PBE predicts that Mn3Fe3GaGe [P4mm, tetragonal] (biaxially strained by +2.25% in the (001) plane, cell otherwise fixed) has a near-EF spin polarization of 14.67 %, a maximum spin magnetic moment on a single atom of 2.174 μB, an E(ε) − E(0) of 13.13 meV atom⁻¹ and an average in-plane stress (σxx + σyy)/2 (tensile > 0) of 7.093 GPa.
r2SCAN predicts that Co3Te4 [Fd-3m, cubic] (remark: doubtful) has a near-EF spin polarization of -34.00 % and a maximum spin magnetic moment on a single atom of 1.390 μB.
PBEsol predicts that LaFe3O6 [P3m1, trigonal] (remark: not the ground state) has a near-EF spin polarization of 5.71 % and a maximum spin magnetic moment on a single atom of 3.759 μB.
PBEsol predicts that PbFe2SnO6 [P4/mmm] (at 6 GPa) (remark: doubtful) has a near-EF spin polarization of 0.42 %.
LDA gives TiReFeRh [P4mm, tetragonal] (remark: doubtful) a near-EF spin polarization of -3.57 %.
PBEsol predicts that RhCo11 [Pmm2, orthorhombic] has a near-EF spin polarization of -35.99 % and a maximum spin magnetic moment on a single atom of 1.666 μB.
r2SCAN predicts that ZrVN2 [P4/mmm, tetragonal] (remark: doubtful) has a near-EF spin polarization of 48.65 % and a maximum spin magnetic moment on a single atom of 1.791 μB.
LDA predicts that GdZn [Pm-3m, cubic] (pressurized to 4 GPa) has a near-EF spin polarization of 5.76 % and a maximum spin magnetic moment on a single atom of 7.048 μB.
PBEsol gives La2MnAlO6 [P4/mmm, tetragonal] (remark: doubtful) a near-EF spin polarization of -51.21 %.
PBE+D3(BJ) predicts that VSnS3Se [P3m1, trigonal] has a near-EF spin polarization of 87.67 % and a maximum spin magnetic moment on a single atom of 1.150 μB.
PBE gives Sr2RuTaO6 [P4/mmm, tetragonal] (remark: doubtful) a near-EF spin polarization of -31.47 %.
PBE gives Sr2TiRuO6 [I4/m, tetragonal] a near-EF spin polarization of -99.62 % and a maximum spin magnetic moment on a single atom of 1.063 μB.
r2SCAN gives post-perovskite CaIrO3 (pressurized to 4 GPa) a near-EF spin polarization of -75.38 %.
PBEsol gives MnZn [Pm-3m, cubic] (+2% isotropic strain within the (110) plane) (remark: doubtful) a near-EF spin polarization of -30.39 %.
vdW-DF predicts that Li2FeO3 [C2/m] (+2% biaxial strain in the (001) plane, other dimensions held) (remark: doubtful: the average over energy may be far from the value at the Fermi level itself, and can even change the other way) has a near-EF spin polarization of -99.74 %.
PBE gives CoNi3B2 [C2, monoclinic] (-3.6% isotropic strain within the (100) plane) (remark: doubtful) a near-EF spin polarization of -9.04 %.
PBE gives Li2FeTe2 [P-4m2, tetragonal] (-1% isotropic strain within the (001) plane) (remark: not the ground state) a near-EF spin polarization of -95.96 %, a maximum spin magnetic moment on a single atom of 3.318 μB, an E(ε) − E(0) of 0.731 meV atom⁻¹ and an average in-plane stress (σxx + σyy)/2 (tensile > 0) of -0.439 GPa.
PBEsol predicts that CaLaMn2O6 [Fm-3m, cubic] (remark: doubtful) has a near-EF spin polarization of 24.09 %.
AM05 gives VAlO3 [R32, rhombohedral] (+1.5% isotropic strain within the (0001) plane) a near-EF spin polarization of 99.96 % and a maximum spin magnetic moment on a single atom of 1.830 μB.
PBE predicts that SnReTe4 [P-6m2, hexagonal] (pressurized to 3 GPa) has a near-EF spin polarization of 6.90 % and a maximum spin magnetic moment on a single atom of 0.351 μB.
LDA+U gives LaCoO2Te [Pmm2] a near-EF spin polarization of -74.92 % and a maximum spin magnetic moment on a single atom of 2.364 μB.
PBE gives Ni6InSn [P4/mmm, tetragonal] a near-EF spin polarization of -39.00 % and a maximum spin magnetic moment on a single atom of 0.174 μB.
In experiments on CsCoCl3 (P63/mmc) at ambient pressure, the ordered moment is 3.11 μB (single crystal, for Co, neutron diffraction). PBEsol gives CsCoCl3 [P63/mmc, hexagonal] (pressurized to 1 GPa) a near-EF spin polarization of -98.82 % and a maximum spin magnetic moment on a single atom of 2.406 μB.
PBEsol gives LaAgV2O6 [P4/mmm, tetragonal] (pressurized to 8 GPa) (remark: doubtful) a near-EF spin polarization of 9.89 %.